1. Hf3ZrCN3 in Pmm2, -3% biaxial strain in the (001) plane: DFT (LDA) density of states within about 0.2 eV of the Fermi level 0.262 states/eV per atom
2. Nd2Ni6As5 in I4/mmm: DFT-PBE formation energy -0.65 eV per atom
3. CdSn5S6 in Pm, -0.75% biaxial strain in the (010) plane: r²SCAN+rVV10 lattice constant a 5.909 Å, lattice constant b 4.016 Å, lattice constant c 11.99 Å, density 5.312 g/cm³, mean distance to the nearest neighbour 2.616 Å, shortest distance from S to its first shell of neighbours 2.556 Å
4. PtNi2 in Immm, orthorhombic, -3% uniaxial strain along [100], other dimensions held: optB86b-vdW density of states within about 0.2 eV of the Fermi level 1.503 states/eV per atom, mean Fermi velocity 2.716 10⁵ m/s, spin polarisation near the Fermi level -64.54 %, largest spin moment on one atom 0.651 μB
5. Li2Cu2WS4 in I-42m: DFT-PBE formation energy -0.44 eV per atom
6. CsBaI3 in Pnma, orthorhombic: DFT-PBEsol formation energy -1.89 eV per atom
7. CaSnHfTiO6 in F-43m, cubic: DFT-PBEsol density 6.362 g/cm³, mean distance to the nearest neighbour 2.121 Å, lattice constant a 7.949 Å, mean distance from the Ca site to its 12 nearest neighbours 2.811 Å
8. black As, at 2 GPa: optB88-vdW volume 23.6 Å³ per atom [experiment: As (Cmce) at ambient pressure: volume = 22.43 Å³/atom (diffraction)]
9. LiMn2InTe4 in I-42m, tetragonal: PBEsol+U largest spin moment on one atom 4.478 μB
10. half-Heusler LuNiBi in F-43m, cubic, -1% biaxial strain in the (001) plane: DFT-PBEsol (remark: without LO-TO splitting) highest zone-center phonon frequency 189 cm⁻¹
11. GaAl2As3 in P3m1, trigonal: revPBE+D3(BJ) calculated smallest direct gap 1.326 eV
12. In2AlP2As in P3m1, trigonal: PET-MAD-S 1.6 (machine-learned potential) bulk modulus 66 GPa
13. ZrTi3O8 in Cmmm, orthorhombic, +1.5% shear strain between [100] and [010]: DFT (LDA) calculated smallest direct gap 2.109 eV
14. CoNiAl2 in Pmm2, orthorhombic: DFT-PBE density of states within about 0.2 eV of the Fermi level 0.620 states/eV per atom, mean Fermi velocity 3.127 10⁵ m/s
15. zinc-blende ScN in F-43m: DFT (r2SCAN) volume 14.6 Å³ per atom [experiment: ScN (Fm-3m): volume = 11.39 Å³/atom (diffraction)]
16. Cr2SiO4 in Fddd, orthorhombic, +3% uniaxial strain along [001]: DFT-PBE lattice constant a 5.675 Å, lattice constant b 9.829 Å, lattice constant c 11.40 Å, density 4.095 g/cm³, mean distance to the nearest neighbour 1.759 Å, shortest distance from Si to its first shell of neighbours 1.651 Å [experiment: Cr2SiO4 (Fddd): a = 5.701, b = 9.585, c = 11.165 Å (diffraction, on the paper's own axes)]
17. HfZrTaNb2N5 in Imm2, orthorhombic, +3.6% shear strain between [001] and [100]: PET-OMat-S (machine-learned potential) energy relative to the unstrained cell 8.897 meV/atom, shear stress 6.979 GPa
18. Na3LiFe4Se8 in P1, triclinic: DFT (r2SCAN) (remark: doubtful: it includes the strain energy of another functional's geometry) formation energy -0.77 eV per atom
19. ZrWTe8 in P422: revPBE density of states within about 0.2 eV of the Fermi level 0.286 states/eV per atom
20. Hg4CoO5 in C2/m, monoclinic: DFT (r2SCAN) largest spin moment on one atom 2.730 μB
21. TaMoS4 in Pm, monoclinic: r²SCAN+rVV10 density of states within about 0.2 eV of the Fermi level 0.403 states/eV per atom
22. Cs2AuInCl6 in P4/mmm, tetragonal: PET-OMAD-S (machine-learned potential) formation energy -1.30 eV per atom
23. HgTe in P3_221, trigonal, at 0.5 GPa: AM05 calculated smallest direct gap 0.511 eV [experiment: HgTe (F-43m) at ambient pressure: band gap = 0.0 eV (300 K)]
24. Cs2AuBiBr6 in P4/mmm, tetragonal, at 4 GPa: PBE+D3(BJ) (remark: doubtful) density of states within about 0.2 eV of the Fermi level 0.150 states/eV per atom